Simulation summary

Within HSE06, CaBiTaO5 [P21/c] is found to have an energy of formation of -2.47 eV per atom.

Within r²SCAN, Y3CoO6 [R-3] is found to have an energy of formation of -3.18 eV per atom.

BaSr4O5 [C2/m] was studied in r²SCAN, where its energy of formation equals -2.92 eV per atom.

InHf4S8 [R-3m] was studied in r²SCAN+rVV10, where its energy of formation equals -1.64 eV per atom.

In2S5 [C2/m] was studied in r²SCAN+rVV10, where its energy of formation equals -0.33 eV per atom.

BeSnSb2 [I-42d] was studied in HSEsol, where its energy of formation equals -0.04 eV per atom.

Within r²SCAN, MnFe2B4 [Immm] is found to have an energy of formation of -0.27 eV per atom.

Within GGA-PBEsol, La23RhAl72 [P-6m2] is found to have an energy of formation of -0.40 eV per atom.

Within r²SCAN, TcZn15Sn16As24N8 [P1] is found to have an energy of formation of -0.10 eV per atom.

Ag4Mn3O8 [R32] was studied in r²SCAN+U, where its energy of formation equals -1.22 eV per atom.

Within r²SCAN+U, HgNi8Co3(PO4)8 [P1] is found to have an energy of formation of -1.96 eV per atom.

Within r²SCAN+rVV10, Zn2Te3O8 [C2/c] is found to have an energy of formation of -1.33 eV per atom. As measured, it has a formation enthalpy of -1.373 eV/atom (powder, 298.15 K, acid-solution calorimetry in 5 N HCl).

Within r²SCAN+rVV10, MgTa2O6 [Pm-3] is found to have an energy of formation of -3.04 eV per atom.

Within r²SCAN+rVV10, La7TeBr12 [R-3] is found to have an energy of formation of -1.99 eV per atom.

Within r²SCAN, Ba2PtO3 [Imm2] is found to have an energy of formation of -2.19 eV per atom.

metanatrolite (Na2Al2Si3O10) [C2] was studied in r²SCAN, where its energy of formation equals -2.95 eV per atom. In experiments on Na2Al2Si3O10 (phase not stated), the formation enthalpy is -1242 kcal/mol (298 K).

Eu2H5 [I41/amd] was studied in r²SCAN, where its energy of formation equals -0.60 eV per atom.

Mg3N2 [Ia-3] was studied in r²SCAN, where its energy of formation equals -0.94 eV per atom. Experiment gives it a formation enthalpy of -461.1 kJ/mol (298 K).

Sr2V3O9 [Cc] was studied in r²SCAN+U, where its energy of formation equals -2.85 eV per atom.

NaInGeSe4 [I-4] was studied in r²SCAN+rVV10, where its energy of formation equals -0.70 eV per atom.

BiCd24Be7Se32 [P-43m] was studied in r²SCAN+rVV10, where its energy of formation equals -0.70 eV per atom.

HfSnSe [P4/nmm] was studied in r²SCAN, where its energy of formation equals -0.78 eV per atom.

Within r²SCAN+rVV10, Ti8ON7 [Fm-3m] is found to have an energy of formation of -2.13 eV per atom.

La8Cu7MnO24 [Pm-3m] was studied in r²SCAN+U, where its energy of formation equals -2.35 eV per atom.